Calculated properties

barium zirconium titanium oxide (Ba$_{2}$ZrTiO$_{6}$) (P4mm) by MACE-MPA-0 (machine-learned potential) -> atomic volume 14.5 Å^3/atom
barium cobalt oxide (Ba$_{2}$CoO$_{4}$) (Pnma) by GGA-PBEsol (remark: not the ground state) -> largest local magnetic moment (spin contribution) 2.736 μB [measured: Ba2CoO4 (P21/c): ordered moment = 2.69 μB (for Co, at 5 K, by neutron diffraction, on a single crystal)]
LaOBiS2 (P4/nmm), sheet, 1 layer by MACE-MPA-0+D3(BJ) (machine-learned potential) -> cleavage energy E$_{cl}$ 0.80 J m⁻²
yttrium scandium nitride (YScN$_{2}$) (C2/m), (010)-oriented surface, film thickness 8.3 Å by DFT-LDA (remark: doubtful: it includes the strain energy of another functional's geometry) -> specific surface energy 2.80 J m⁻²
CuCrHfSe4 (P2/m), neutral Se interstitial, 28-atom cell by GGA-PBEsol (remark: doubtful: the moment doesn't fit the electron count, so bands are partly filled on this k-mesh) -> net spin magnetisation per cell 11.19 μB, largest local magnetic moment (spin contribution) 2.727 μB
anti-CdI2-type Ti$_{2}$O, (10-10)-oriented surface, film thickness 7.7 Å by DFT-LDA -> work function 3.38 eV
lithium carbide (LiC$_{6}$) (Cmmm), O-on-C substitution, on 1 of 24 sublattice sites by GGA-PBE -> substitutional energy 1.95 eV
CdSnAs2 (R-3m), (11-20) surface, 4.0 Å film by rSCAN -> VBM depth below vacuum 5.33 eV
Rh-Co compound RhCo (R-3m), (10-10)-oriented surface, film thickness 4.6 Å by GGA-PBEsol (remark: doubtful: it includes the strain energy of another functional's geometry) -> specific surface energy 2.81 J m⁻²
Hf$_{3}$Se$_{5}$Te, two-dimensional structure by GGA-PBE -> EA 4.87 eV
HfTi2TaSi8 (Pm), neutral Si vacancy (site 2 of 8), 24-atom cell by r²SCAN -> DOS near E$_{F}$ (about ±0.4 eV) 0.272 states/eV per atom
Bi$_{3}$SbS$_{2}$Te$_{4}$ (Cm) by DFT-LDA (remark: doubtful: the gap is so narrow that the bands may be crossed or inverted) -> theoretical smallest direct gap 0.016 eV
tantalum oxide (Ta$_{2}$O$_{5}$) (Pmmn) by GGA-PBEsol -> unit cell dimension a 3.838 angstrom, lattice parameter b 12.99 angstrom, c 3.869 angstrom, mass density 7.606 g/cm^3, average nearest-neighbor distance ⟨d$_{NN}$⟩ 1.913 angstrom, min. internuclear distance 1.880 angstrom [measured: Ta2O5 (β, orthorhombic): density = 8.18 g/cm³]
ZrTiSi2O8 (Pm) by GGA-PBEsol -> atomic volume 18.8 Å^3/atom
Hf2S (P63/mmc), (10-10) surface, 11.6 Å film by GGA-PBE -> work function 3.90 eV
SrB$_{4}$S$_{7}$ (Pmn2$_{1}$), K-on-Sr substitution, on 1 of 4 sublattice sites by r2SCAN+rVV10 (remark: doubtful: the moment doesn't fit the electron count, so bands are partly filled on this k-mesh) -> net spin magnetisation per cell 0.897 μB, largest local magnetic moment (spin contribution) 0.141 μB
orthorhombic CrVO$_{4}$, Mo-on-vanadium substitution, with 25% molybdenum by GGA-PBE -> unit cell dimension a 5.638 angstrom, lattice parameter b 8.419 angstrom, c 6.139 angstrom, average of the 4 shortest interatomic distances from the doping site 1.799 angstrom, lattice volume change on a per-atom basis 2.305 %
SnPt$_{2}$S$_{2}$Te$_{3}$Se, two-dimensional structure by GGA-PBEsol -> alloy formation energy referenced to the corresponding SnPt$_{2}$S$_{2}$Se$_{4}$ and SnPt$_{2}$S$_{2}$Te$_{4}$ sheets 4.222 meV/atom
γ-CuI, (110)-oriented surface, film thickness 10.5 Å by HSE03 -> theoretical smallest direct gap 2.709 eV [measured: bulk CuI (γ, zincblende, F-43m): band gap = 3.12 eV (0 K, direct)]
lutetium aluminum oxide (LuAlO$_{3}$) (R-3c) by GGA-PBE (remark: doubtful) -> average distance from Lu to its 3 nearest neighbors 2.168 angstrom
β-TaNO (P21/c), (001) surface, 10.1 Å film by SCAN -> VBM depth below vacuum 7.17 eV
diamond cubic Si, P on a lattice site, with 1.85% phosphorus by GFN1-xTB (tight binding) -> theoretical largest energy gap near the Fermi level 0.410 eV, theoretical occupied-unoccupied gap 0.000 eV [measured: undoped Si (Fd-3m): band gap = 1.1 eV (bulk)]
L10 TiGa (P4/mmm) by GGA-PBEsol -> DOS near E$_{F}$ (about ±0.2 eV) 0.698 states/eV per atom, average Fermi velocity 4.232 10⁵ m/s
Zn$_{2}$SSe (P3m1), (11-20)-oriented surface, film thickness 5.8 Å by SevenNet-l3i5 (machine-learned potential) -> specific surface energy 0.36 J m⁻²
HfZrCN (R3m), neutral C-on-N antisite, 28-atom cell, from the pure elements by DFT-LDA -> ΔE$_{f}$ 2.48 eV
CaZn$_{5}$B$_{2}$N$_{6}$ (I4/mmm) by MACE-MPA-0 (machine-learned potential) -> E$_{f}$ -0.14 eV/atom
Ti$_{2}$SiGe (P-6m2), (010)-oriented surface, film thickness 3.5 Å by optB88-vdW (remark: doubtful) -> DOS near E$_{F}$ (about ±0.2 eV) 0.452 states/eV per atom
Ga$_{3}$AlP$_{2}$As$_{2}$ (Pm) by GGA-PBEsol -> atomic volume 21.4 Å^3/atom
Ga3AlAs4 (Cm), (010) surface, 8.1 Å film by PET-OMat-S (machine-learned potential) -> specific surface energy 0.52 J m⁻²
Ti-W compound TiW$_{2}$ (P-3m1), Zr-on-Ti substitution, on 1 of 9 sublattice sites by GGA-PBEsol -> substitutional energy 0.68 eV
NiPO3 (C2/m), sheet, 2 layers by rev-vdW-DF2 (remark: not the ground state) -> magnetic moment per atom 0.40 Bohr magnetons per atom
indium gallium magnesium oxide (InGaMgO$_{4}$) (R3m), neutral In antisite on the Ga site, 28-atom supercell, referenced to the pure elements by GGA-PBE -> ΔE$_{f}$ 1.32 eV